DFT results

According to r2SCAN+rVV10 with HSE06 band edges, a TaN(100) [Fm-3m] contact to BaTiO3(100) [P4mm] (remark: this method failed a lab check: a barrier's change between two metals on one substrate) has a Schottky barrier to the conduction band of 0.00350 eV and a Schottky barrier to the valence band of 3.28 eV.
At the r2SCAN+rVV10 with HSE06 band edges level, the BaSrTi2O6(110) [I4mm] [perovskite (100)]/InGaN2(100) [Pmc21] [wurtzite (11-20)] heterointerface shows a band offset VBM(BaSrTi2O6) − VBM(InGaN2) of -1.47 eV and a band offset CBM(BaSrTi2O6) − CBM(InGaN2) of 0.239 eV.
At the r2SCAN+rVV10 level, Cu3Au(100) [Pm-3m]/MgO(100) [Fm-3m] shows a shortest interatomic distance across the interface of 2.15 angstrom and an interface dipole (ID) of 1.98 eV.
At the r2SCAN+rVV10 level, Nb6C5(11-1) [C2/m]/BaPdS2(110) [Cmcm] shows a shortest interatomic distance across the interface of 2.47 angstrom and an interface dipole (ID) of 0.673 eV.
At the r2SCAN+rVV10 level, Fm-3m KCl(110) on Cmc21 Mg2PN3(100) shows an ideal work of separation of 0.535 J m-2, a shortest interatomic distance across the interface of 2.54 angstrom and an interface dipole (ID) of -0.713 eV.
At the r2SCAN+rVV10 level, Ni(110) [Fm-3m]/CaH2(001) [Pnma], lattice match 3 shows a shortest interatomic distance across the interface of 1.59 angstrom and an interface dipole (ID) of 2.41 eV.
At the HSE06 with r2SCAN's spin-orbit shift level, 1L-WSeTe/1L-HfNI shows a computed band gap of HfNI of 1.37 eV and a computed band gap of WSeTe of 1.49 eV.
At the r²SCAN level, the Ge(110)–Zr5Si3 interface shows a specific interface energy γ_i of 0.0846 J m-2.
At the r2SCAN+rVV10 with HSE06 band edges level, a ZrH2(112) [I4/mmm] contact to ZrO2(100) [Pca21] (remark: this method failed a lab check: a barrier's change between two metals on one substrate) shows a Schottky barrier to the conduction band of 1.04 eV and a Schottky barrier to the valence band of 4.46 eV.
According to r2SCAN+rVV10, the Mo(110)–LiYF4(112) interface (remark: this method failed a lab check: a work of adhesion's change between two substrates) has an ideal work of separation of 0.630 J m-2, a work of adhesion (capped at twice the metal surface energy) of 0.635 J m-2 and an equilibrium contact angle of 144 deg.
At the r2SCAN+rVV10 level, Al(110) [Fm-3m]/InTaO4(010) [P2/c], lattice match 2 (remark: this method failed a lab check: work of separation) shows an ideal work of separation of 1.69 J m-2.
At the r2SCAN+rVV10 with HSE06 band edges level, the MgAl2O4(110) [Fd-3m]/InGaAs2(112) [P-4m2] [zincblende (110)] heterointerface shows a band offset VBM(MgAl2O4) − VBM(InGaAs2) of -3.87 eV and a band offset CBM(MgAl2O4) − CBM(InGaAs2) of 2.84 eV.
At the r²SCAN level, tetragonal V5Si3 shows an atomic volume of 12.8 Å^3/atom. As measured, it has a volume of 13.21 Å³/atom (diffraction).
At the r2SCAN+rVV10 level, IrO2(100) [P42/mnm]/MoS2(0001) [P63/mmc] shows a shortest interatomic distance across the interface of 2.82 angstrom and an interface dipole (ID) of 0.617 eV.
At the r2SCAN+rVV10 level, HfZrO4(001) [P-1] [baddeleyite (001)]/RuIn3(001) [P42/mnm], lattice match 3 shows an ideal work of separation of 0.706 J m-2, a shortest interatomic distance across the interface of 2.27 angstrom and an interface dipole (ID) of 0.109 eV.
At the r2SCAN+rVV10 with HSE06 band edges level, the BeS(110) [F-43m]/BaTe(100) [Fm-3m] heterointerface shows a band offset VBM(BeS) − VBM(BaTe) of -1.47 eV and a band offset CBM(BeS) − CBM(BaTe) of 0.564 eV.